Simulation summary

According to MEAM (force field), Al1 Mg1 (space group P2/m, monoclinic) has an atomic volume of 19.8 Å³ per atom.
According to AM05, MgSnTa2O8 (space group Amm2) (+1% biaxial strain in the (010) plane) has an atomic volume of 14.0 Å³ per atom.
According to MACE-MPA-0+D3(BJ) (machine-learned potential), Al1 B3 N4 (space group Imm2, orthorhombic) (at 3 gigapascals) has an atomic volume of 9.0 Å³ per atom.
At the GFN1-xTB (tight binding) level, ordered Sn0.625Ge0.375 (space group P-43m, cubic) shows an atomic volume of 29.6 Å³ per atom.
According to r²SCAN+D3(BJ), ordered Ga0.875Al0.125P (space group P-4m2, tetragonal) has an atomic volume of 20.0 Å³ per atom.
At the PET-OMat-S (machine-learned potential) level, Bi2 Fe1 La1 O6 (space group R3, rhombohedral) (at 10 gigapascals) shows an atomic volume of 13.9 Å³ per atom.
At the PET-OMat-S (machine-learned potential) level, Cr1 N3 Nb1 Ti1 (space group P3m1, trigonal) (biaxial ε∥ = -3%, (0001) plane) shows an atomic volume of 9.5 Å³ per atom.
According to PET-OMat-S (machine-learned potential), Co2 Nb3 Ni1 Ru6 (space group Pmm2, orthorhombic) (at 12 gigapascals) has an atomic volume of 13.4 Å³ per atom.
According to SevenNet-l3i5 (machine-learned potential), Cs2 Ge1 I6 Sn1 (space group P4/m, tetragonal) (-1% uniaxial strain parallel to [001]) has an atomic volume of 45.9 Å³ per atom.
According to GFN1-xTB (tight binding), C3 N1 Ti4 (space group R-3m, rhombohedral) (biaxial ε∥ = -0.75%, (0001) plane) has an atomic volume of 9.6 Å³ per atom.
According to DFT-PBE, B2 CoFe (space group Pm-3m, cubic) has an atomic volume of 11.5 Å³ per atom. In experiments on it, the volume is 11.66 Å³/atom (diffraction).
At the MACE-MPA-0+D3(BJ) (machine-learned potential) level, Mg2 N2 O7 (space group C2/m, monoclinic) shows an atomic volume of 9.5 Å³ per atom.
According to CHGNet 0.3.0 (machine-learned potential), Ag1 Fe1 O4 Pd2 (space group C2/m, monoclinic) has an atomic volume of 14.0 Å³ per atom.
At the DFT-PBEsol level, ordered ZnS0.5Se0.5 (space group R3m, rhombohedral) (at 3 gigapascals) shows an atomic volume of 19.9 Å³ per atom.
At the DFT (LDA) level, Cl3 Hf1 (space group P-31m, trigonal) shows an atomic volume of 21.8 Å³ per atom.
At the DFT-PBE level, Zr2Ni12P7 (space group P-6) shows an atomic volume of 11.9 Å³ per atom. Experimentally, it has a volume of 11.93 Å³/atom (diffraction).